First-principles data

beryllium metaphosphate [P4₃2₁2] / a learned potential, on a structure that the potential relaxed and DFT didn't / MLIP-relaxed volume (no DFT relaxation): 11.46 Å3/atom / ΔEf with both energy and relaxation from an ML potential instead of DFT: -2.632 eV/atom / ΔE_MLIP vs. competing phases (MLIP-relaxed, not DFT-relaxed): 16 meV per atom [measured: BeP2O6 (P21/c): volume = 11.51 Å³/atom (diffraction)]
La-Ni-Bi compound LaNi₂Bi₂ [P4/nmm], compare: mixture / BEEF-vdW against the same mixture / formation energy from competing phases (BEEF-vdW): 36 meV per atom
Na-Li-Rh-Sn compound Na₂LiRhSn₄ [P4/mmm] / r2SCAN+rVV10 / formation energy from the elements: -0.33 eV/atom
P₈O₁₇ [Pm] / r2SCAN+rVV10 / ρ: 2.74 g/cm³ / cohesive energy of the solid: 5.05 eV/atom
Ru-Cu-Ga compound RuCu₂Ga₃ [Cmmm] / phonons alone in PBEsol, at 300 K / electron mean free path at 300 K: 9.5 nm
Ba-Pt compound Ba₂Pt [Fm3̄m] / r2SCAN+rVV10 / ρ: 7.13 g/cm³ / cohesive energy of the solid: 4.19 eV/atom / density of states at the Fermi level: 0.57 per eV per atom
beta-mercuric iodate / r2SCAN+rVV10 / V/N: 15.7 Å3/atom [measured: volume = 15.72 Å³/atom (diffraction)]
LiBa2Ge3 [P6/mmm] / r2SCAN, from the optical spectrum / intraband plasma frequency: 1.82 eV